Simulation summary

r2SCAN meta-GGA gives ordered Sn0.25Si0.75O2 (space group Immm) an E_form of -2.50 eV per atom.
CHGNet 0.3.0 (machine-learned potential) gives Ca2TiGeO6 (space group P4/mmm) a wavenumber of the lowest-lying optical phonon at the Brillouin zone centre (negative if imaginary) of -29.75 cm-1.
DFT (PBE) gives ScAlSb2 (space group R3m) an E_form of -0.27 eV per atom.
DFT (PBE) predicts that Mo3Co3C (space group Fd-3m) has an E_form of -0.05 eV per atom.
r2SCAN meta-GGA gives LaTiO3 (space group P3m1) an electronic density of states at the Fermi level N(E_F) of 0.369 states/eV per atom, a spin polarisation near the Fermi level of 100 % and a largest local spin magnetic moment μ_spin of 0.696 Bohr magnetons. In experiments on LaTiO3 (orthorhombically distorted perovskite, Pnma), the ordered moment is 0.46 μB (for Ti, neutron scattering).
DFT (PBE) predicts that Au3In2Sn3 (space group Pm) (-1.2% biaxial strain in the (010) plane) has a volume per atom of 24.9 Å3/atom.
optB88-vdW predicts that SnAl5 (space group C2/m) (remark: doubtful: it includes the strain energy of another functional's geometry) has an E_form of 0.15 eV per atom.
DFT (PBEsol) gives Fe2TeO6 (space group P42/mnm) (spins alternating (100) planes) a mass density of 5.851 g/cm³ and an average nearest-neighbor distance of 1.957 Å.
DFT (PBE) gives Zr3Si3N8 (space group Imm2) (on the lattice of Ge3Si3N8) (remark: without LO-TO splitting) a maximum zone-center phonon frequency (no LO-TO splitting) of 1065 cm-1.
DFT (PBE) gives Hf2Ti2C3N (space group R3m) ([1-100] axis strained by +1.6%, remaining dimensions unchanged) a calculated bandgap energy of 0.00 eV.
DFT-LDA predicts that trigonal Te (space group P3_121) ([11-20] axis strained uniaxially by -1.5%) has a wavenumber of the lowest-lying optical phonon at the Brillouin zone centre (negative if imaginary) of 77.43 cm-1.
rSCAN predicts that TiO2 (space group P3121) (-1% uniaxial strain along [0001]) has an effective mass of electrons of 1.22 m_0. Experiment gives unstrained TiO2 (anatase, I41/amd) an electron mass of 1 m_e (smallest effective mass, slightly oxygen-deficient).
DFT (PBEsol) gives Cu6InAuS4 (space group R-3) (-1.5% equibiaxial strain in (10-10), other strain components zero) an average nearest-neighbor distance of 2.406 Å, a shortest Cu–neighbor distance in the first coordination shell of 2.345 Å and a maximum first-shell bond length around copper of 2.603 Å.
SevenNet-0 (machine-learned potential) predicts that Si2GeSn (space group P3m1) has a wavenumber of the lowest-lying optical phonon at the Brillouin zone centre (negative if imaginary) of 72.33 cm-1.
DFT (PBEsol) gives Ca2CdH6 (space group I4/mmm) a volume per atom of 10.9 Å3/atom.
GFN1-xTB (tight binding) predicts that ordered W0.25Mo0.75S2 (space group Imm2) (under biaxial strain of +1.5% in the (010) plane) has an effective mass of electrons of 0.77 m_0.
MACE-MPA-0 (machine-learned potential) gives Fe2CoNi (space group P4mm) a Hill shear modulus of 51.36 GPa, a VRH Young's modulus of 138.3 GPa, an elastic tensor component C11 of 258.5 GPa, an elastic tensor component C12 of 51.05 GPa, an elastic tensor component C13 of 135.8 GPa and an elastic tensor component C33 of 195.8 GPa.
DFT-LDA gives RbTl2Bi (space group Fm-3m) a volume per atom of 31.8 Å3/atom.
DFT-LDA predicts that Al4PAs2Sb (space group Pm) (remark: doubtful) has an effective mass of electrons of 0.28 m_0.
DFT (PBEsol) predicts that Ga3V2As3 (space group R32) has a total magnetic moment per atom of 0.17 μ_B/atom.
r2SCAN meta-GGA predicts that B2 CoAl has a N(E) within ~0.2 eV of E_F of 0.348 states/eV per atom and an average electron speed at the Fermi level of 2.933 10⁵ m/s.
DFT-LDA gives hcp Zn (space group P63/mmc) a N(E) within ~0.2 eV of E_F of 0.180 states/eV per atom.
HSE06@PBE gives zabuyelite (Li2CO3) (space group C2/c) (-0.75% biaxial strain in the (100) plane) a calculated bandgap energy of 7.22 eV. As measured, unstrained Li2CO3 (C2/c) has an optical gap of 7.5 eV (roughly, between 7.1 and 7.6 eV by the onset's assumed shape, at 295 K, by reflection electron energy loss spectroscopy).
DFT (PBE) predicts that SnGeSi (space group Cm) (under biaxial strain of +0.8% in the (001) plane) has a strain-induced change in total energy of 1.054 meV per atom and a mean in-plane stress σ_∥ (positive = tensile) of 0.890 GPa.